Relaxed structures from a DFT study of O on S's site in Sb2S3 (Pnma)

They can include metastable forms and reference structures, such as a clean host or a free molecule. Learned potentials proposed many of the starting structures, and made any amorphous part.

A periodic cell (OS35Sb24), relaxed in r2SCAN+rVV10 with forces of up to 0.19 eV/Å left:
60
Lattice="0 0 -11.2231 0 -11.4668 0 -11.522 0 0" pbc="T T T"
Sb -2.057 -6.996 -10.48
Sb -5.927 -6.892 -10.47
Sb -9.866 -6.969 -10.27
S -9.63 -1.446 -10.181
S -5.772 -1.437 -10.174
S -1.952 -1.442 -10.183
S -9.588 -9.31 -9.496
S -5.82 -9.181 -9.517
S -1.954 -9.222 -9.434
O -11.384 -6.809 -8.874
Sb -7.695 -2.515 -8.892
Sb -3.861 -2.535 -8.89
Sb -0.025 -2.505 -8.901
S -3.942 -6.259 -8.763
S -7.749 -6.264 -8.692
Sb -11.5 -8.22 -7.401
S -7.698 -0.507 -7.374
S -3.854 -0.516 -7.381
S -0.018 -0.509 -7.378
Sb -3.827 -8.243 -7.196
Sb -7.682 -8.253 -7.131
S -9.602 -3.422 -6.609
S -5.764 -3.422 -6.621
S -1.923 -3.417 -6.606
S -1.859 -7.074 -6.122
S -9.627 -7.132 -5.996
S -5.75 -7.146 -5.899
Sb -9.626 -1.159 -5.615
Sb -5.774 -1.159 -5.621
Sb -1.94 -1.148 -5.614
Sb -7.686 -4.557 -4.861
Sb 0 -4.556 -4.865
Sb -3.835 -4.549 -4.876
S -3.869 -9.973 -4.611
S -0.039 -10.047 -4.568
S -7.705 -9.973 -4.544
S -7.69 -2.287 -3.871
S -3.843 -2.286 -3.88
S -0.005 -2.287 -3.877
Sb -1.923 -8.971 -3.304
Sb -9.673 -8.922 -3.262
Sb -5.796 -8.883 -3.319
S -9.599 -5.216 -3.121
S -5.753 -5.2 -3.116
S -1.915 -5.22 -3.126
S -9.635 -10.969 -1.802
S -1.98 -10.972 -1.791
S -5.714 -10.903 -1.795
Sb -9.595 -3.228 -1.56
Sb -5.743 -3.206 -1.577
Sb -1.902 -3.231 -1.568
S -0.05 -8.081 -1.014
S -7.762 -8.036 -1.025
S -3.797 -7.983 -0.924
S -11.501 -4.336 -0.303
S -7.647 -4.296 -0.306
S -3.812 -4.324 -0.314
Sb -0.016 -10.362 -0.058
Sb -7.696 -10.284 -0.023
Sb -3.888 -10.318 -0.006

A periodic cell (OS35Sb24, charge -2), relaxed in r2SCAN+rVV10 with forces of up to 0.17 eV/Å left:
60
Lattice="0 0 -11.2231 0 -11.4668 0 -11.522 0 0" pbc="T T T"
Sb -0.131 -10.32 -11.219
S -0.163 -4.569 -11.209
Sb -9.491 -7.014 -10.525
Sb -5.591 -6.872 -10.502
Sb -1.602 -6.774 -10.409
S -1.895 -1.481 -10.158
S -9.563 -1.417 -10.1
S -5.832 -1.447 -10.105
S -1.983 -9.303 -9.55
S -5.742 -9.168 -9.555
S -9.599 -9.243 -9.491
O -0.112 -6.821 -8.974
S -7.623 -6.287 -8.774
Sb -3.787 -2.628 -8.796
Sb -0.051 -2.612 -8.795
S -3.841 -6.247 -8.706
Sb -7.676 -2.622 -8.641
Sb -0.067 -8.261 -7.518
S -11.488 -0.514 -7.419
S -7.684 -0.514 -7.371
S -3.85 -0.505 -7.434
Sb -7.689 -8.299 -7.243
Sb -3.823 -8.272 -7.244
S -1.929 -3.4 -6.752
S -9.606 -3.444 -6.662
S -5.729 -3.403 -6.721
S -9.689 -7.162 -6.177
S -1.877 -7.141 -6.095
S -5.764 -7.21 -5.95
Sb -9.605 -1.216 -5.58
Sb -5.696 -1.186 -5.624
Sb -1.881 -1.207 -5.63
S -7.755 -9.959 -4.662
Sb -7.671 -4.674 -4.697
Sb -11.426 -4.61 -4.699
S -0.048 -10.054 -4.621
S -3.876 -9.983 -4.572
Sb -3.863 -4.599 -4.65
S -7.662 -2.297 -3.998
S -0.01 -2.265 -3.93
S -3.811 -2.247 -3.93
Sb -9.67 -8.893 -3.432
Sb -5.783 -8.841 -3.374
Sb -1.918 -8.941 -3.302
S -9.576 -5.212 -3.11
S -5.764 -5.146 -3.054
S -1.912 -5.26 -3.045
S -9.625 -10.915 -1.857
S -5.853 -10.9 -1.873
S -1.943 -10.963 -1.805
Sb -1.872 -3.326 -1.213
S -3.861 -8.038 -1.115
Sb -6.103 -2.738 -1.115
Sb -9.085 -2.503 -1.14
S -0.01 -8.054 -1.015
S -7.772 -7.986 -1.019
Sb -7.73 -10.345 -0.162
S -7.694 -4.374 -0.175
S -3.807 -4.336 -0.142
Sb -3.878 -10.239 -0.006

A periodic cell (OS35Sb24, charge -2), relaxed in r2SCAN+rVV10 with forces of up to 0.19 eV/Å left:
60
Lattice="0 0 -11.2231 0 -11.4668 0 -11.522 0 0" pbc="T T T"
Sb -0.137 -10.208 -11.158
Sb -3.916 -10.2 -11.147
Sb -9.435 -6.974 -10.517
Sb -5.632 -6.886 -10.495
S -9.377 -1.311 -10.463
S -5.771 -1.416 -10.276
Sb -1.693 -6.468 -10.051
S -1.855 -1.701 -10.106
S -9.608 -9.189 -9.445
S -5.717 -9.118 -9.447
S -1.94 -9.145 -9.403
Sb -0.477 -3.643 -9.3
Sb -7.739 -2.511 -9.166
Sb -3.899 -2.617 -9.05
O -0.124 -6.688 -8.737
S -7.621 -6.238 -8.749
S -3.828 -6.188 -8.606
S -3.87 -0.551 -7.5
S -7.692 -0.533 -7.453
Sb -0.044 -8.229 -7.412
S -11.485 -0.537 -7.401
Sb -3.812 -8.29 -7.162
Sb -7.691 -8.229 -7.148
S -5.759 -3.469 -6.61
S -9.576 -3.448 -6.567
S -1.953 -3.426 -6.646
S -9.636 -7.077 -6.065
S -1.882 -7.163 -5.974
S -5.742 -7.149 -5.916
Sb -5.808 -1.168 -5.771
Sb -1.826 -1.094 -5.832
Sb -9.705 -1.101 -5.745
Sb -3.87 -4.571 -4.894
Sb -11.476 -4.507 -4.92
Sb -7.747 -4.529 -4.918
S -7.709 -9.95 -4.595
S -3.868 -9.996 -4.545
S -0.002 -9.966 -4.492
S -0.032 -2.237 -3.934
S -3.843 -2.361 -3.785
S -7.613 -2.31 -3.84
Sb -5.771 -8.906 -3.303
Sb -9.64 -8.843 -3.251
Sb -1.917 -8.911 -3.224
S -5.746 -5.268 -3.121
S -1.901 -5.232 -3.15
S -9.616 -5.142 -3.141
S -9.594 -10.885 -1.781
S -5.804 -10.908 -1.757
Sb -5.744 -3.2 -1.757
Sb -1.989 -3.19 -1.753
S -1.956 -10.926 -1.728
Sb -9.493 -3.038 -1.612
S -11.501 -8.03 -1.053
S -3.853 -8 -0.995
S -7.723 -7.935 -0.916
S -11.434 -4.327 -0.481
S -7.696 -4.294 -0.375
S -3.816 -4.289 -0.361
Sb -7.813 -10.415 -0.016

A periodic cell (OS35Sb24), relaxed in r2SCAN+rVV10 with forces of up to 0.16 eV/Å left:
60
Lattice="0 0 -11.2231 0 -11.4668 0 -11.522 0 0" pbc="T T T"
Sb -9.492 -6.983 -10.486
Sb -5.611 -6.872 -10.506
Sb -1.657 -6.944 -10.312
S -9.64 -1.447 -10.203
S -5.803 -1.426 -10.193
S -1.956 -1.44 -10.203
S -1.959 -9.278 -9.511
S -9.588 -9.221 -9.469
S -5.739 -9.16 -9.545
O -0.119 -6.795 -8.922
Sb -7.71 -2.524 -8.915
Sb -3.878 -2.515 -8.922
Sb -0.034 -2.504 -8.916
S -7.617 -6.242 -8.779
S -3.804 -6.236 -8.723
Sb -0.015 -8.204 -7.44
S -7.713 -0.514 -7.395
S -3.866 -0.51 -7.393
S -0.026 -0.508 -7.395
Sb -7.688 -8.232 -7.225
Sb -3.833 -8.231 -7.183
S -9.615 -3.423 -6.625
S -5.778 -3.425 -6.641
S -1.941 -3.421 -6.628
S -9.653 -7.081 -6.129
S -1.887 -7.109 -6.04
S -5.765 -7.141 -5.928
Sb -9.623 -1.157 -5.631
Sb -5.784 -1.163 -5.647
Sb -1.938 -1.16 -5.633
Sb -7.683 -4.555 -4.887
Sb -3.836 -4.557 -4.89
Sb -0.003 -4.555 -4.885
S -7.713 -9.964 -4.633
S -3.867 -9.979 -4.578
S -0.025 -10.033 -4.606
S -7.703 -2.29 -3.893
S -3.862 -2.289 -3.893
S -0.024 -2.289 -3.894
Sb -5.769 -8.873 -3.366
Sb -9.648 -8.945 -3.345
Sb -1.901 -8.924 -3.301
S -9.611 -5.223 -3.142
S -5.768 -5.201 -3.133
S -1.93 -5.223 -3.143
S -9.589 -10.951 -1.825
S -1.928 -10.958 -1.823
S -5.826 -10.888 -1.827
Sb -9.609 -3.231 -1.586
Sb -5.76 -3.203 -1.603
Sb -1.914 -3.236 -1.582
S -11.51 -8.067 -1.032
S -7.753 -7.972 -0.969
S -3.79 -8.001 -1.033
S -7.682 -4.305 -0.33
S -3.849 -4.301 -0.326
S 0 -4.342 -0.321
Sb -0.023 -10.351 -0.084
Sb -7.674 -10.299 -0.052
Sb -3.869 -10.259 -0.046

A periodic cell (OS35Sb24, charge -2), relaxed in r2SCAN+rVV10:
60
Lattice="0 0 -11.2231 0 -11.4668 0 -11.522 0 0" pbc="T T T"
Sb -9.715 -7.03 -10.455
Sb -1.693 -7.004 -10.401
Sb -5.718 -6.804 -10.439
S -9.792 -1.3 -10.373
S -5.754 -1.201 -10.396
S -1.826 -1.31 -10.265
S -5.764 -9.131 -9.561
S -9.555 -9.273 -9.437
S -1.985 -9.261 -9.433
Sb -7.267 -2.699 -9.083
Sb -0.009 -2.477 -9.108
O -0.009 -6.897 -9.029
Sb -4.261 -2.67 -9.013
S -7.626 -6.217 -8.741
S -3.886 -6.199 -8.718
Sb -11.508 -8.261 -7.461
S -7.555 -0.642 -7.347
S -3.99 -0.634 -7.344
S -11.489 -0.542 -7.35
Sb -7.664 -8.2 -7.194
Sb -3.818 -8.196 -7.2
S -9.535 -3.526 -6.514
S -1.951 -3.512 -6.546
S -5.757 -3.528 -6.26
S -9.66 -7.068 -6.145
S -1.829 -7.068 -6.141
S -5.748 -7.102 -5.885
Sb -9.567 -1.222 -5.684
Sb -1.905 -1.238 -5.661
Sb -5.764 -1.152 -5.571
Sb -11.508 -4.555 -4.791
Sb -7.704 -4.584 -4.73
Sb -3.803 -4.579 -4.732
S -0.027 -9.979 -4.607
S -7.728 -9.883 -4.58
S -3.857 -9.895 -4.57
S -0.005 -2.251 -3.887
S -7.743 -2.343 -3.675
S -3.751 -2.322 -3.703
Sb -5.783 -8.782 -3.355
Sb -9.683 -8.876 -3.283
Sb -1.889 -8.9 -3.262
S -9.662 -5.231 -2.975
S -5.731 -5.238 -2.983
S -1.84 -5.225 -2.977
S -1.927 -10.953 -1.83
S -9.618 -10.925 -1.834
S -5.78 -10.816 -1.839
Sb -5.73 -3.123 -1.666
Sb -9.632 -3.156 -1.494
Sb -1.869 -3.176 -1.475
S -0.002 -8.056 -0.966
S -3.744 -7.952 -1.008
S -7.801 -7.949 -0.998
S -7.622 -4.211 -0.27
S -3.841 -4.231 -0.261
S -11.51 -4.351 -0.157
Sb -7.681 -10.24 -0.06
Sb -0.022 -10.594 0.001
Sb -3.877 -10.217 -0.041

A periodic cell (OS71Sb48), relaxed in r2SCAN+rVV10:
120
Lattice="0 11.4668 -11.2231 0 -11.4668 -11.2231 -11.522 0 -11.2231" pbc="T T T"
S -11.518 -0.533 -29.846
Sb -9.606 -1.178 -28.088
S -7.682 1.495 -27.038
S -11.52 -2.302 -26.337
S -7.686 -2.302 -26.322
Sb -9.621 2.537 -25.759
S -9.607 -5.234 -25.566
S -9.595 6.232 -25.564
S -9.598 0.525 -24.25
S -5.764 0.53 -24.255
Sb -9.612 -3.236 -24.019
Sb -5.77 -3.21 -24.038
S -11.52 3.434 -23.483
S -7.67 3.443 -23.487
S -11.503 -8.09 -23.428
S -7.689 -4.315 -22.765
S -11.519 7.16 -22.779
S -7.667 7.167 -22.776
Sb -11.52 1.174 -22.488
Sb -7.676 1.183 -22.5
Sb -3.856 1.17 -22.478
Sb -9.555 4.565 -21.707
Sb -5.653 4.558 -21.727
Sb -9.637 -7.023 -21.636
S -9.609 -1.453 -21.408
S -1.914 -1.472 -21.411
S -5.768 -1.449 -21.409
S -9.594 9.995 -21.407
S -9.578 -9.276 -20.657
S -1.95 2.168 -20.693
S -9.593 2.295 -20.733
S -5.745 2.287 -20.744
Sb -11.516 -2.543 -20.14
Sb -7.681 -2.541 -20.136
Sb -3.844 -2.543 -20.139
Sb -11.516 8.905 -20.132
Sb -7.669 8.915 -20.134
S -7.651 -6.265 -19.954
S -11.513 5.209 -19.962
S -7.659 5.214 -19.968
S -3.829 -6.257 -19.95
S -3.825 5.212 -19.945
S -11.52 -0.536 -18.612
S -7.68 -0.524 -18.615
S -3.839 -0.522 -18.621
Sb -0.008 3.195 -18.64
S -7.674 10.941 -18.619
Sb -7.676 3.205 -18.45
Sb -7.683 -8.265 -18.41
Sb -11.516 3.193 -18.443
Sb -3.834 3.21 -18.426
S -5.757 -3.445 -17.853
S -1.921 -3.443 -17.858
S -9.598 8.024 -17.856
S -9.594 -3.45 -17.84
S -5.758 8.027 -17.849
S -9.667 -7.106 -17.341
S -1.871 4.346 -17.303
S -5.745 -7.164 -17.151
S -1.909 -7.183 -17.163
S -9.601 4.278 -17.17
S -5.774 4.293 -17.151
Sb -9.593 -1.185 -16.856
Sb -5.75 -1.179 -16.869
Sb -1.908 -1.181 -16.864
Sb -5.764 10.292 -16.861
Sb -11.521 -4.576 -16.078
Sb -7.679 -4.572 -16.095
Sb -3.84 -4.567 -16.085
Sb -0.002 -4.569 -16.095
Sb -7.679 6.9 -16.09
Sb -3.836 6.897 -16.093
S -3.829 -10.013 -15.79
S -11.513 1.427 -15.812
S -7.678 1.432 -15.812
S -0.002 1.435 -15.803
S -3.852 1.478 -15.8
S -11.517 -2.306 -15.095
S -7.676 -2.308 -15.104
S -3.83 -2.3 -15.102
S -3.841 9.16 -15.098
Sb -9.6 2.51 -14.553
Sb -5.763 2.564 -14.567
Sb -5.755 -8.898 -14.522
Sb -1.911 -8.938 -14.533
Sb -1.894 2.541 -14.527
S -5.752 -5.217 -14.335
S -1.913 -5.234 -14.341
S -5.767 6.242 -14.337
S -1.922 6.233 -14.339
S -1.911 -10.972 -13.026
S -9.587 0.492 -13.018
S -1.924 0.526 -13.022
S -5.794 0.559 -13.01
Sb -9.595 -3.212 -12.814
Sb -5.746 -3.199 -12.81
Sb -1.91 -3.234 -12.794
Sb -1.921 8.258 -12.815
S -3.839 3.445 -12.259
S -3.773 -8.023 -12.216
S -7.78 3.479 -12.143
S -3.846 7.167 -11.552
S -0.001 -4.351 -11.525
S -3.836 -4.307 -11.54
Sb -0.005 -10.39 -11.285
Sb -3.844 1.191 -11.263
Sb -7.67 1.16 -11.232
Sb -5.759 4.573 -10.463
Sb -1.908 4.56 -10.491
Sb -1.692 -6.991 -10.307
S -1.907 -1.452 -10.183
S -5.754 -1.447 -10.181
S -5.753 2.289 -9.505
S -1.92 2.29 -9.512
O -0.049 -6.892 -8.966
Sb -3.834 -2.537 -8.91
S -3.834 -0.52 -7.386
Sb -3.837 3.197 -7.193
S -1.926 -3.447 -6.615
Sb -1.919 -1.183 -5.627

A periodic cell (OS71Sb48, charge +2), relaxed in r2SCAN+rVV10:
120
Lattice="0 11.4668 -11.2231 0 -11.4668 -11.2231 -11.522 0 -11.2231" pbc="T T T"
S -11.484 -0.554 -29.809
Sb -11.447 2.915 -29.347
Sb -9.591 -1.185 -28.054
S -7.622 1.495 -27.007
S -11.497 1.476 -26.898
S -11.512 -2.303 -26.295
S -7.658 -2.316 -26.291
Sb -9.504 2.585 -25.623
S -9.601 -5.217 -25.542
S -9.551 6.258 -25.535
S -9.545 0.511 -24.224
S -5.66 0.596 -24.241
Sb -5.694 -3.22 -24.103
Sb -9.626 -3.195 -24.029
S -11.486 -8.044 -23.501
S -11.458 3.42 -23.46
S -7.639 3.427 -23.481
S -7.714 -4.29 -22.733
S -11.459 7.175 -22.743
S -7.641 7.185 -22.727
Sb -11.487 -10.354 -22.589
Sb -7.59 1.159 -22.502
Sb -3.778 1.134 -22.419
Sb -11.459 1.151 -22.439
Sb -9.156 -6.591 -21.846
Sb -9.471 4.547 -21.697
Sb -5.663 4.617 -21.587
S -9.609 -1.427 -21.383
S -5.732 -1.433 -21.397
S -1.873 -1.439 -21.408
S -9.563 10.055 -21.376
S -1.87 2.135 -20.71
S -9.531 2.283 -20.707
S -5.691 2.288 -20.714
S -9.883 -8.677 -20.561
Sb -11.486 8.918 -20.15
O -11.011 -7.552 -20.057
Sb -11.509 -2.528 -20.149
Sb -7.658 -2.498 -20.091
Sb -3.817 -2.519 -20.137
Sb -7.655 8.947 -20.128
S -3.686 -6.215 -19.887
S -7.527 -6.148 -19.931
S -11.435 5.209 -19.927
S -7.616 5.206 -19.899
S -3.826 5.216 -19.931
S -7.667 -0.483 -18.599
S -3.796 -0.502 -18.608
S -7.651 10.951 -18.567
Sb -7.69 -8.24 -18.467
Sb -3.746 3.183 -18.503
Sb -7.629 3.127 -18.435
Sb -11.48 3.173 -18.427
S -5.741 -3.421 -17.867
S -9.571 -3.427 -17.848
S -1.899 -3.443 -17.829
S -9.576 8.019 -17.813
S -5.727 8.017 -17.808
S -1.775 4.373 -17.367
S -9.596 -7.154 -17.196
S -5.725 -7.161 -17.171
S -9.545 4.259 -17.167
S -1.857 -7.177 -17.139
S -5.695 4.219 -17.138
Sb -5.721 -1.167 -16.86
Sb -1.901 -1.18 -16.851
Sb -9.566 -1.183 -16.838
Sb -5.762 10.288 -16.829
Sb -3.836 -4.552 -16.078
Sb -0.014 -4.562 -16.076
Sb -7.654 -4.543 -16.069
Sb -7.688 6.903 -16.089
Sb -3.826 6.901 -16.07
Sb -11.493 -4.554 -16.042
S -3.786 -10.01 -15.811
S -11.47 1.447 -15.802
S -7.636 1.456 -15.841
S -3.823 1.45 -15.721
S -11.483 -2.285 -15.071
S -7.651 -2.273 -15.103
S -3.833 -2.28 -15.106
S -3.844 9.123 -14.998
Sb -9.561 2.612 -14.661
Sb -5.723 2.666 -14.703
Sb -5.708 -8.874 -14.608
Sb -1.86 -8.891 -14.553
Sb -1.89 2.562 -14.385
S -5.748 -5.2 -14.32
S -1.927 -5.206 -14.318
S -5.75 6.208 -14.319
S -1.866 6.228 -14.316
S -9.511 0.577 -13.078
S -1.868 -10.96 -13.032
S -1.908 0.543 -12.945
S -5.838 0.638 -12.946
Sb -9.553 -3.189 -12.783
Sb -5.727 -3.194 -12.778
Sb -1.922 -3.188 -12.782
Sb -1.858 8.264 -12.818
S -3.781 3.475 -12.205
S -7.644 3.639 -12.204
S -3.668 -7.977 -12.128
S -3.828 -4.3 -11.506
S -0.019 -4.29 -11.525
S -3.793 7.201 -11.546
Sb -7.639 1.269 -11.383
Sb -3.806 1.246 -11.13
Sb -1.776 -7.148 -10.598
Sb -1.761 4.595 -10.459
Sb -5.468 4.665 -10.42
S -5.754 -1.403 -10.16
S -1.911 -1.423 -10.172
S -1.855 2.303 -9.493
S -5.685 2.386 -9.475
Sb -3.834 -2.51 -8.896
S -3.821 -0.507 -7.361
S -0.009 -0.523 -7.372
Sb -3.8 3.179 -7.149
S -1.926 -3.444 -6.578
Sb -1.882 -1.167 -5.648

A periodic cell (OS71Sb48, charge -2), relaxed in r2SCAN+rVV10:
120
Lattice="0 11.4668 -11.2231 0 -11.4668 -11.2231 -11.522 0 -11.2231" pbc="T T T"
S -11.52 -0.529 -29.834
Sb -9.523 -1.161 -28.1
Sb -11.455 -4.576 -27.242
S -7.721 1.485 -27.081
S -7.622 -2.262 -26.382
Sb -9.611 2.534 -25.84
S -9.565 -5.135 -25.552
S -9.641 6.197 -25.564
S -5.805 0.444 -24.26
S -9.579 0.561 -24.248
Sb -5.683 -3.226 -24.101
Sb -9.433 -2.941 -23.794
S -11.42 -8.053 -23.519
S -7.647 3.445 -23.456
S -11.368 -4.297 -22.888
S -7.631 -4.337 -22.763
S -7.711 7.144 -22.784
Sb -7.674 1.094 -22.547
Sb -3.794 1.239 -22.339
Sb -9.482 -7.024 -21.798
Sb -5.738 4.507 -21.84
S -9.376 -1.458 -21.59
Sb -9.568 4.551 -21.615
S -5.691 -1.465 -21.439
S -1.911 -1.489 -21.393
S -9.609 10.006 -21.389
S -1.946 2.27 -20.75
S -9.612 2.257 -20.695
S -5.707 2.324 -20.7
S -9.617 -9.174 -20.63
Sb -7.644 -2.584 -20.292
Sb -3.821 -2.553 -20.115
Sb -11.52 8.896 -20.105
Sb -7.691 8.919 -20.148
S -7.665 5.18 -19.956
S -7.606 -6.266 -19.949
S -3.76 -6.281 -19.895
S -11.51 5.175 -19.925
S -3.856 5.324 -19.817
S -7.686 -0.566 -18.671
S -11.456 -0.582 -18.623
S -3.886 -0.531 -18.618
Sb -0.075 3.279 -18.638
S -7.655 10.936 -18.616
Sb -7.687 -8.279 -18.396
Sb -11.499 3.147 -18.387
Sb -7.681 3.153 -18.414
Sb -3.812 3.212 -18.438
S -1.928 -3.44 -17.862
S -5.721 8.033 -17.861
S -9.563 -3.492 -17.783
S -5.741 -3.495 -17.791
S -9.59 8.033 -17.849
S -9.656 -7.125 -17.31
S -9.584 4.263 -17.161
S -5.764 4.272 -17.168
S -1.918 4.284 -17.154
S -5.732 -7.18 -17.139
S -1.89 -7.186 -17.123
Sb -5.837 -1.169 -16.964
Sb -9.701 -1.167 -16.916
Sb -1.84 -1.209 -16.852
Sb -5.694 10.263 -16.83
Sb -7.77 -4.574 -16.129
Sb -3.877 -4.608 -16.062
Sb -3.836 6.919 -16.142
Sb -7.706 6.884 -16.049
S -7.631 1.431 -15.842
S -3.844 1.411 -15.79
S -0.01 1.403 -15.794
S -3.804 -10.013 -15.735
S -11.497 1.462 -15.718
S -11.517 -2.301 -15.11
S -0.003 -2.272 -15.117
S -3.87 9.135 -15.057
S -7.654 -2.385 -15.011
S -3.795 -2.37 -14.986
Sb -5.759 2.546 -14.648
Sb -1.901 -8.917 -14.453
Sb -1.903 2.485 -14.49
Sb -5.717 -8.943 -14.401
Sb -9.621 2.529 -14.41
S -5.72 -5.293 -14.315
S -1.863 -5.252 -14.306
S -5.785 6.21 -14.344
S -1.924 6.237 -14.35
Sb -2.02 -3.151 -12.978
S -9.524 0.463 -13.001
S -1.934 0.465 -12.981
S -5.806 0.578 -12.983
S -1.903 -10.925 -12.936
Sb -9.61 -3.235 -12.863
Sb -5.825 -3.238 -12.901
Sb -1.894 8.237 -12.823
S -3.892 -8.059 -12.302
S -3.81 3.412 -12.214
S -0.006 3.389 -12.224
S -7.708 3.482 -12.136
S -3.829 -4.258 -11.573
S -3.815 7.137 -11.572
S -0.006 7.137 -11.539
Sb -7.718 1.103 -11.284
Sb -0.021 1.145 -11.197
Sb -3.883 1.175 -11.201
Sb -0.112 -10.224 -11.137
Sb -1.859 4.507 -10.521
Sb -5.65 4.587 -10.342
S -5.817 -1.42 -10.206
S -1.85 -1.652 -10.118
Sb -1.741 -6.244 -9.994
S -1.894 2.247 -9.492
S -5.708 2.282 -9.459
Sb -0.472 -3.567 -9.304
Sb -3.89 -2.582 -9.011
O -0.214 -6.638 -8.691
S -3.786 -0.522 -7.483
Sb -3.823 3.165 -7.109
S -1.935 -3.45 -6.618
Sb -1.823 -1.085 -5.839
Sb -0.011 -4.563 -4.88

A periodic cell (OS35Sb24), relaxed in r2SCAN+rVV10 with forces of up to 0.13 eV/Å left:
60
Lattice="0 0 -11.2231 0 -11.4668 0 -11.522 0 0" pbc="T T T"
Sb -5.758 -6.872 -10.47
Sb -9.729 -6.985 -10.338
Sb -1.779 -6.97 -10.333
S -9.625 -1.442 -10.176
S -5.781 -1.43 -10.165
S -1.941 -1.438 -10.179
S -5.763 -9.15 -9.49
S -9.58 -9.277 -9.438
S -1.943 -9.266 -9.44
O -11.519 -6.85 -8.963
Sb -7.693 -2.528 -8.896
Sb -3.858 -2.527 -8.897
Sb -0.017 -2.507 -8.898
S -7.681 -6.23 -8.714
S -3.84 -6.229 -8.714
Sb -11.51 -8.232 -7.399
S -7.694 -0.515 -7.372
S -3.85 -0.513 -7.373
S -0.011 -0.509 -7.376
Sb -7.669 -8.218 -7.177
Sb -3.825 -8.217 -7.18
S -9.595 -3.427 -6.602
S -5.76 -3.426 -6.611
S -1.924 -3.419 -6.601
S -9.65 -7.098 -6.063
S -1.844 -7.091 -6.069
S -5.746 -7.131 -5.891
Sb -9.617 -1.16 -5.615
Sb -5.772 -1.16 -5.625
Sb -1.929 -1.155 -5.611
Sb -11.516 -4.559 -4.857
Sb -7.674 -4.554 -4.862
Sb -3.829 -4.555 -4.864
S -7.693 -9.952 -4.566
S -3.858 -9.96 -4.559
S -0.017 -10.034 -4.566
S -7.69 -2.288 -3.87
S -3.837 -2.287 -3.872
S -0.004 -2.289 -3.87
Sb -9.637 -8.929 -3.295
Sb -5.769 -8.859 -3.303
Sb -1.906 -8.934 -3.285
S -9.594 -5.223 -3.115
S -5.75 -5.192 -3.106
S -1.912 -5.224 -3.115
S -9.59 -10.946 -1.786
S -5.767 -10.879 -1.786
S -1.94 -10.949 -1.784
Sb -9.59 -3.231 -1.566
Sb -5.744 -3.191 -1.572
Sb -1.901 -3.233 -1.564
S -0.003 -8.078 -0.978
S -7.765 -7.975 -0.942
S -3.761 -7.969 -0.94
S -11.5 -4.339 -0.294
S -7.65 -4.293 -0.302
S -3.825 -4.301 -0.305
Sb -0.005 -10.372 -0.035
Sb -7.673 -10.269 -0.014
Sb -3.861 -10.26 -0.009

A periodic cell (OS71Sb48), relaxed in r2SCAN+rVV10:
120
Lattice="0 11.4668 -11.2231 0 -11.4668 -11.2231 -11.522 0 -11.2231" pbc="T T T"
Sb -11.519 3.225 -29.863
Sb -9.627 -1.179 -28.097
S -7.704 1.459 -27.021
S -7.703 -2.298 -26.334
Sb -9.668 2.543 -25.766
S -9.614 -5.23 -25.567
S -9.616 6.241 -25.564
S -9.628 0.525 -24.249
S -5.754 0.562 -24.233
Sb -9.628 -3.23 -24.02
Sb -5.792 -3.201 -24.034
S -7.72 3.445 -23.483
S -7.695 -4.309 -22.764
S -7.694 7.172 -22.777
Sb -3.881 1.147 -22.463
Sb -7.723 1.19 -22.486
Sb -9.668 4.562 -21.722
Sb -5.854 4.582 -21.678
Sb -9.874 -6.959 -21.494
S -1.947 -1.461 -21.411
S -9.621 -1.447 -21.404
S -5.775 -1.443 -21.407
S -9.625 10.002 -21.413
S -9.59 -9.299 -20.723
S -1.959 2.227 -20.679
S -9.635 2.293 -20.739
S -5.807 2.295 -20.735
O -11.404 -6.833 -20.118
Sb -7.694 -2.533 -20.136
Sb -3.86 -2.549 -20.135
Sb -7.691 8.921 -20.146
S -3.902 -6.253 -19.969
S -3.915 5.207 -19.98
S -7.734 -6.271 -19.943
S -7.739 5.215 -19.947
S -7.694 -0.519 -18.609
S -3.858 -0.525 -18.616
S -0.024 -0.532 -18.625
S -7.7 10.941 -18.624
Sb -7.705 -8.267 -18.413
Sb -7.702 3.194 -18.411
Sb -3.85 3.207 -18.431
S -9.62 8.023 -17.859
S -5.774 8.022 -17.862
S -9.607 -3.443 -17.843
S -5.772 -3.439 -17.843
S -1.937 -3.446 -17.849
S -1.876 4.378 -17.35
S -9.652 -7.144 -17.251
S -5.774 -7.176 -17.153
S -1.946 -7.185 -17.173
S -9.633 4.289 -17.166
S -5.789 4.309 -17.166
Sb -9.613 -1.179 -16.857
Sb -5.766 -1.174 -16.858
Sb -1.931 -1.179 -16.865
Sb -5.781 10.286 -16.874
Sb -7.696 -4.569 -16.093
Sb -3.849 -4.564 -16.088
Sb -0.011 -4.568 -16.093
Sb -7.693 6.901 -16.092
Sb -3.851 6.901 -16.1
S -3.876 -10.037 -15.823
S -0.031 1.433 -15.813
S -7.716 1.462 -15.791
S -3.857 1.496 -15.832
S -7.693 -2.304 -15.097
S -3.85 -2.301 -15.096
S -0.011 -2.301 -15.114
S -3.859 9.165 -15.111
Sb -1.948 -8.955 -14.552
Sb -5.793 -8.911 -14.586
Sb -1.937 2.544 -14.552
Sb -9.643 2.54 -14.525
Sb -5.795 2.566 -14.518
S -5.77 -5.223 -14.337
S -1.926 -5.23 -14.339
S -1.94 6.24 -14.348
S -5.778 6.253 -14.343
S -1.976 -10.975 -13.023
S -9.634 0.497 -13.032
S -5.765 0.516 -13.046
S -1.952 0.534 -13.034
Sb -9.626 -3.205 -12.816
Sb -5.766 -3.21 -12.816
Sb -1.921 -3.22 -12.802
Sb -1.951 8.26 -12.819
S -3.879 3.444 -12.26
S -0.038 3.443 -12.255
S -0.052 -8.082 -12.233
S -3.798 -7.987 -12.156
S -7.751 3.433 -12.245
S -3.866 7.167 -11.555
S -0.026 7.163 -11.559
S -3.837 -4.313 -11.546
S -0.011 -4.342 -11.528
Sb -0.018 -10.365 -11.292
Sb -7.694 1.168 -11.271
Sb -3.881 1.177 -11.282
Sb -0.036 1.176 -11.276
Sb -2.023 -7.017 -10.499
Sb -5.897 4.551 -10.518
Sb -2.008 4.566 -10.485
S -5.77 -1.448 -10.186
S -1.924 -1.446 -10.188
S -5.808 2.285 -9.525
S -1.957 2.296 -9.509
Sb -3.849 -2.541 -8.918
Sb -0.013 -2.541 -8.92
Sb -0.019 8.911 -8.917
S -0.043 5.211 -8.741
S -3.854 -0.525 -7.397
S -0.014 -0.534 -7.391
Sb -3.864 3.202 -7.232
Sb -0.026 3.196 -7.219
S -1.939 -3.442 -6.621
Sb -1.941 -1.179 -5.635
Sb -0.016 -4.569 -4.862
S -0.036 1.431 -4.587
S -0.017 -2.3 -3.878
